In experiments on Nb3In (Pm-3n), the volume is 18.64 Å³/atom (diffraction). Calculations on Nb3In (P4/mmm) with PBEsol yield an average volume per atom of 18 Å^3/atom.